Simulation summary

Na2Te (Fm-3m); PBEsol on HSE06 bands with spin–orbit coupling; electron mobility at 300 K (mean over directions): 134.4 cm²/(V s); electron mobility at 300 K (along the stress): 134.4 cm²/(V s); electron mobility at 300 K (across the stress, on average): 134.4 cm²/(V s)
zinc blende CdTe, (111) in-plane biaxial strain of +2.25%; DFT-HSE06; calculated band gap: 1.20 eV [experiment: unstrained CdTe (F-43m): band gap = 1.45 eV (bulk)]
3R-CuGaO2; DFT-PBEsol; volume: 10.9 Å³ per atom [experiment: volume = 11.32 Å³/atom (diffraction)]
PtS (P42/mmc), -0.75% uniaxial strain along [001]; DFT (LDA); energy relative to the unstrained cell: 0.654 meV/atom; uniaxial stress, positive in tension: -1.497 GPa